| Formula | Symmetry | Case | experiment | Theory | Remark | Result |
|---|---|---|---|---|---|---|
| orthorhombic intermetallic LaTi₂Rh₂ | Fmmm | - | - | DFT-r2SCAN | - | density of states within about 0.4 eV of the Fermi level 0.882 states/eV per atom |
| rhombohedral tin zirconium iodide SnZrI₆ | R3̄ | - | - | HLE17 | - | computed band gap 1.39 eV |
| triclinic KGaGeSeS₃ | P1 | - | - | AM05 | doubtful: it includes the strain energy of another functional's geometry | formation energy -0.66 eV per atom |
| orthorhombic cesium magnesium silver sulfide CsMgAgS₂ | Cmme | -3% biaxial strain in the (010) plane | - | DFT-HSE06 | - | lowest optical phonon at the zone centre (negative if imaginary) 28.72 cm⁻¹ |
| monoclinic scandium bismuth oxide ScBiO₃ | Cc | -3% biaxial strain in the (001) plane | - | PET-OMAD-S (machine-learned potential) | - | energy relative to the unstrained cell 11.99 meV/atom; mean in-plane stress, positive in tension -5.078 GPa |
| Ga2NAs | P3m1 | +0.5% biaxial strain in the (0001) plane | - | DFT-r2SCAN | - | resistivity from phonons at 300 K (in the basal plane) 41.58 μΩ cm; resistivity from phonons at 300 K (along c) 68.41 μΩ cm; electron-phonon coupling constant λ 0.244; electrons' mean free path at 300 K 14.05 nm |
| rhombohedral calcium magnesium bismuth iodide CaMgBiI | R3̄m | - | - | LAK | doubtful: it includes the strain energy of another functional's geometry | formation energy -1.02 eV per atom |
| CdHgMg5S7 | R3m | - | - | DFT-r2SCAN | - | hole mass (harmonic mean over directions) 0.534 m_e |
| orthorhombic indium gallium aluminum antimonide In₃Ga₂AlSb₆ | C222 | - | - | PET-OMAD-S (machine-learned potential) | - | elastic Debye temperature 216.6 K |
| tetragonal intermetallic Ni₃Ga | I4/mmm | - | - | DFT-r2SCAN | - | density 9.229 g/cm³; mean distance to the nearest neighbour 2.470 Å; lattice constant a 3.638 Å; lattice constant c 6.684 Å; mean distance from the Ga site to its 12 nearest neighbours 2.504 Å |
| B4N2AsP | Pm | at 3 GPa | - | DFT-r2SCAN | - | lattice constant a 4.795 Å; lattice constant b 2.916 Å; lattice constant c 5.128 Å; density 4.103 g/cm³; mean distance to the nearest neighbour 1.687 Å; shortest distance from As to its first shell of neighbours 1.938 Å |
| orthorhombic perovskite BiInO₃ | Pna2₁ | - | BiInO3 (Pnma): static permittivity = 45 (film, impedance analyser) | r2SCAN+D4 | - | static dielectric constant 38.5 |